Calculated properties

| compound | symmetry | case | method | result | measured |
|---|---|---|---|---|---|
| titanium vanadium fluoride (TiVF₆) | P2₁/c, monoclinic | - | r2SCAN+U | volumetric mass density 3.26 g/cm³; signed distance to the hull of all other phases (positive above) 10 meV per atom | - |
| Li₂Zn(CO₃)₂ | P1̄, triclinic | - | DFT-HSE06 | computed smallest valence-to-conduction band separation at the same k-point 7.07 eV | - |
| manganese aluminum carbide (Mn₃AlC) | Pm3̄m, cubic | spin-paired calculation | DFT-r2SCAN | G 73 GPa; Young's modulus of elasticity 200 GPa | - |
| ordered Hf₀.₄Zr₀.₆O₂ | I4/mmm, tetragonal | - | DFT-r2SCAN | volumetric mass density 8.03 g/cm³; cohesive energy (E_coh) 7.58 eV/atom | - |
| calcium manganese silicide (CaMnSi) | P4/nmm, tetragonal | - | DFT-PBE | V/N 20 Å3/atom | volume = 20.81 Å³/atom (diffraction) |
| intermetallic LiRh | Pm3̄m, cubic | - | DFT-r2SCAN | formation enthalpy 0.1 eV/atom | - |
| lithium thallium cobalt sulfide (LiTlCoS₂) | Imma, orthorhombic | - | DFT-r2SCAN | volumetric mass density 5.45 g/cm³; signed distance to the hull of all other phases (positive above) 22 meV per atom; cohesive energy (E_coh) 3.63 eV/atom | - |
| protactinium hafnium telluride (PaHfTe₄) | P2/m, monoclinic | - | r2SCAN+rVV10 | volumetric mass density 7.56 g/cm³; signed distance to the hull of all other phases (positive above) 55 meV per atom; cohesive energy (E_coh) 4.88 eV/atom; density of states at the Fermi level 0.36 per eV per atom | - |
| LiOsO3 | R32 | - | DFT-r2SCAN | r2SCAN saturation magnetization μ_0M_s 0.00 T | - |
| ZnHfTeO6 | P312 | - | r2SCANh | net magnetization 0.0 μB/atom | - |
| silver gold sulfide (Ag₂Au₄S₃) | P3̄m1, trigonal | - | r2SCAN+rVV10 | formation enthalpy 0.0 eV/atom | - |
| nickel titanium sulfide (NiTi₂S₄) | Pm, monoclinic | - | DFT-r2SCAN | V/N 17 Å3/atom | - |
| intermetallic Na₂PtBi | F4̄3m, cubic | - | DFT-r2SCAN | volumetric mass density 9.01 g/cm³; cohesive energy (E_coh) 2.85 eV/atom; density of states at the Fermi level 0.39 per eV per atom | - |
| intermetallic Ca₄Ir | Fd3̄m, cubic | - | DFT-r2SCAN | volumetric mass density 2.81 g/cm³; signed distance to the hull of all other phases (positive above) 279 meV per atom; cohesive energy (E_coh) 3.09 eV/atom; density of states at the Fermi level 0.43 per eV per atom | - |
| Sr2PH | R-3m | - | DFT-r2SCAN | volumetric mass density 3.23 g/cm³; signed distance to the hull of all other phases (positive above) 105 meV per atom; cohesive energy (E_coh) 3.29 eV/atom | - |
| GeH₃Cl | Cmc2₁, orthorhombic | - | rev-vdW-DF2 | volumetric mass density 2.28 g/cm³; signed distance to the hull of all other phases (positive above) 84 meV per atom | - |
| cubic CsSnBr₃ | Pm3̄m, cubic | - | DFT-PBE | computed VBM–CBM gap 0.7 eV | - |
| EuZnSbH | P4/nmm, tetragonal | - | r2SCAN+U | energy of the trivalent state relative to the divalent state 1.33 eV per ion; volumetric shrinkage −ΔV/V on valence change from 2+ to 3+ 7.1 % | - |
| yttrium manganese oxide (YMn₇O₁₂) | Im3̄, cubic | - | DFT-r2SCAN | max. atomic moment 3.43 Bohr magnetons; saturation magnetic polarisation J_s 1.61 T; magnitude of the spin polarisation P at the Fermi energy 100 %; ferromagnetic stabilization energy relative to the lowest competing magnetic order 48.5 meV per magnetic atom | - |
| intermetallic Pd₂HgIn | Pmmm, orthorhombic | - | the learned potential PET-MAD, at its own relaxed structure and not DFT's | average atomic volume calculated with a machine-learning force field (MLFF) 17.55 Å3/atom; energy of formation ΔE_f from a machine-learned interatomic potential -0.411 eV/atom; energy above competing phases from a machine-learned potential 31 meV per atom | - |
| copper gallium germanide (Cu₆GaGe) | Pmm2, orthorhombic | - | DFT-r2SCAN | formation enthalpy 0.0 eV/atom | - |
| Na2PuF8 | I4/mmm | - | DFT-r2SCAN | max. atomic moment 1.99 Bohr magnetons; saturation magnetic polarisation J_s 0.15 T; ferromagnetic stabilization energy relative to the lowest competing magnetic order 10 meV per magnetic atom | - |
| titanium chromium arsenide (TiCrAs₂) | P3̄m1, trigonal | - | DFT-PBEsol | net magnetization 0.0 μB/atom | - |
| Lu2PtHgSn2 | R3m | - | DFT-HSE06 | computed VBM–CBM gap 0.3 eV | - |
| NiWO4 | P2/c | - | r2SCAN+rVV10 | max. atomic moment 1.63 Bohr magnetons | ordered moment = 2.25 μB (single crystal, for Ni, single-crystal neutron diffraction) |
| TlNbO3 | P4mm | - | r2SCANh | computed VBM–CBM gap 2.7 eV | - |
| copper magnesium vanadium oxide (CuMgVO₄) | Cmcm, orthorhombic | - | DFT-r2SCAN | net magnetization 0.0 μB/atom | - |
| strontium iron molybdenum oxide (Sr₃FeMoO₇) | I4mm, tetragonal | - | DFT-r2SCAN | computed VBM–CBM gap 0.0 eV | - |
| lanthanum actinium iron oxide (LaAc₃Fe₄O₁₂) | Pm, monoclinic | - | PBE+U | volumetric mass density 7.94 g/cm³ | - |
| neptunium arsenide (NpAs) | Pm3̄m, cubic | - | DFT-PBE | net magnetization 2.0 μB/atom | - |
| calcium germanide (CaGe₃) | I4/mmm, tetragonal | - | DFT-r2SCAN | volumetric mass density 5.15 g/cm³; signed distance to the hull of all other phases (positive above) 164 meV per atom; cohesive energy (E_coh) 3.69 eV/atom; density of states at the Fermi level 0.37 per eV per atom | - |
| cerium platinum germanide (CePtGe) | I4₁md, tetragonal | - | DFT-r2SCAN | formation enthalpy -1.1 eV/atom | - |